Formula & Space group & Case & Functional & Remark & Result & experimental value \\
\hline
ordered Ta₀.₅Nb₀.₅P & Imm2, No. 44 & - & r²SCAN & - & bulk modulus B 204 GPa & - \\
MoO₈TaV & Cm, No. 8 & at 5 GPa & r²SCAN & - & lattice parameter along the a axis 19.80 Å; unit-cell edge length b 3.713 Å; unit cell dimension c 3.876 Å; D_calc 5.313 g/cm3; mean NN distance 1.785 Å; shortest O–X distance (X in the first shell) 1.609 Å & - \\
ordered W₀.₅Mo₀.₅O₃ & P4mm, No. 99 & -0.75% biaxial strain in the (001) plane & PET-MAD-S 1.6 (machine-learned potential) & - & atomic volume 14.0 Å3/atom & - \\
D022 Pd₃V & - & - & CHGNet 0.3.0 (machine-learned potential) & not the ground state & atomic volume 14.8 Å3/atom & volume = 14.34 Å³/atom (diffraction) \\
C₆Si₅Sn & P3m1, No. 156 & -1.5% uniaxial strain along [11-20] & DFT-LDA & - & orientationally averaged effective hole mass (harmonic average) 0.615 m_e; energy relative to the unstrained structure 3.196 meV per atom; longitudinal stress in uniaxial tension (+) or compression (−) -6.282 GPa & - \\
bcc tantalum & - & - & r²SCAN & - & bulk modulus B 203 GPa & bulk modulus = 196.1 GPa (300 K, from single-crystal elastic constants) \\
BaCu₃O₄ & Cmmm, No. 65 & +3% biaxial strain in the (001) plane, other dimensions held & PET-OMat-S (machine-learned potential) & - & energy relative to the unstrained structure 27.07 meV per atom; average in-plane stress (σ_xx + σ_yy)/2 (tensile > 0) 8.634 GPa & - \\
CaPbTe₂ & P4/mmm, No. 123 & +1.6% biaxial strain in the (001) plane & GGA-PBE & doubtful & average high-frequency dielectric constant 15.09 & - \\
Au₂LiSb₂ & I4/mmm, No. 139 & at 1.5 GPa & r²SCAN & - & atomic volume 24.3 Å3/atom & - \\
CoMnO₆Sn₂ & R3, No. 146 & -3.6% biaxial strain in the (0001) plane, other dimensions held & MACE-MPA-0 (machine-learned potential) & - & energy relative to the unstrained structure 41.34 meV per atom; average in-plane stress (σ_xx + σ_yy)/2 (tensile > 0) -16.20 GPa & - \\
Al₂LuO₆Y & R32, No. 155 & - & MS2 & - & effective mass of electrons 1.13 m_e & - \\
CsCa4AsO3 & P-6m2 & - & PBE0@PBE & - & computed E_gap 2.93 eV & - \\